Computed values

* beta-Ga2O3 (C2/m): DFT (r2SCAN) calculated band gap 2.92 eV [lab value: band gap = 4.8 eV]
* CaBe2CS(11-20) surface (P3m1), 6.9-Å-thick slab: HSE06@PBE calculated band gap 2.68 eV
* Cr3NiSb4(10-10) surface (P-3m1), 10.3-Å-thick slab: DFT-PBEsol calculated band gap 0.00 eV
* CsAlBr4(001) surface (Pnma), 10.3-Å-thick slab: DFT-PBE calculated band gap 4.30 eV
* BaSnS2(010) surface (P2_1/c), 6.0-Å-thick slab: DFT (r2SCAN) calculated band gap 2.48 eV [lab value: bulk BaSnS2 (monoclinic, P21/c): band gap = 2.4 eV]
* CoGa2 (P4/mmm): AM05 calculated band gap 0.00 eV
* ZrN, slab cut parallel to the (10-10) plane, t ≈ 8 Å, outermost Zr atoms replaced with Ti: DFT-PBEsol calculated band gap 0.00 eV
* rosiaite-type SrSb2O6(11-20) surface, 8.1-Å-thick slab: DFT-PBE calculated band gap 1.92 eV [lab value: bulk SrSb2O6 (P-31m): band gap = 5.0 eV (powder, optical)]
* FeCo4(001) surface (Immm), 12.6-Å-thick slab: DFT-PBE calculated band gap 0.00 eV
* AgCuSn(001) surface (I4/mmm), 6.4-Å-thick slab: DFT (r2SCAN) calculated band gap 0.00 eV
* Li, slab cut parallel to the (110) plane, t ≈ 10 Å, outermost Li atoms replaced with Ag: DFT-PBEsol calculated band gap 0.00 eV
* As2Se3 (P2_1/c), 2D sheet, 1 layer thick: hybrid DFT (HSE06) calculated band gap 2.23 eV [lab value: bulk As2Se3 (P21/c): band gap = 2.1 eV (crystalline)]
* TeO2(010) surface (P2_12_12_1), 9.9-Å-thick slab: DFT-PBEsol calculated band gap 2.86 eV [lab value: bulk TeO2 (α, P41212): optical gap = 3.75 eV]
* ordered W0.5Mo0.5Si2(010) surface (Cmmm), 15.7-Å-thick slab: AM05 calculated band gap 0.00 eV
* rock-salt SnSe(110) surface (Fm-3m), 10.5-Å-thick slab: hybrid DFT (HSE06) calculated band gap 0.00 eV [lab value: bulk SnSe (orthorhombic, Pnma): band gap = 0.9 eV]
* chalcopyrite CdSiAs2: HSE06@PBE calculated band gap 1.37 eV [lab value: band gap = 1.55 eV (chalcopyrite)]
* InAlSb2 (Cm): hybrid DFT (HSE06) calculated band gap 1.38 eV
* KYF4(11-20) surface (R-3m), 6.0-Å-thick slab: PBE0 calculated band gap 8.94 eV
* InGaBP3(11-20) surface (P3m1), 5.6-Å-thick slab: HSEsol calculated band gap 0.58 eV
* CdGeCl6 (R3), 2D sheet, 1 layer thick: HSE06@PBE calculated band gap 3.88 eV
* PbSnSeTe (R3m), (11-20) surface, 4.4 Å film: DFT (LDA) calculated band gap 1.00 eV
* Ru2P(111) surface (Fm-3m), 9.5-Å-thick slab: r²SCAN+rVV10 calculated band gap 0.00 eV
* FeCo2Pt (C2/m): DFT (r2SCAN) calculated band gap 0.00 eV
* RbF(001) surface (Fm-3m), 13.7-Å-thick slab: LAK calculated band gap 5.78 eV [lab value: bulk RbF (rock salt, Fm-3m): band gap = 10.3 eV (mostly low-temperature values)]